Benchmark for KV3O6(SeO3)2 (P63)

Volume
- calculated, r2SCAN+rVV10: 13.48 Å³/atom
- calculated, DFT (r2SCAN): 14 Å³/atom
- experiment: 13.91 Å³/atom (298 K, diffraction)